Calculated properties

| crystal | space group | system | method | result | experiment |
|---|---|---|---|---|---|
| orthorhombic MoPt | Pmma | - | PBEsol | lattice parameter a 4.454 angstrom; unit-cell parameter b 2.718 angstrom; c-axis length 4.914 angstrom; calculated density 16.25 g/cm^3; average nearest-neighbor distance 2.718 angstrom | a = 4.475, b = 2.729, c = 4.914 Å (on the paper's own axes); MoPt (phase not stated): density 15.7 g/cm³ (approximate) |
| monoclinic HfTiSe$_2$Te$_2$ | P2/m | +1% uniaxial deformation along [010] | optB88-vdW | calculated E$_g$ 0.00 eV | - |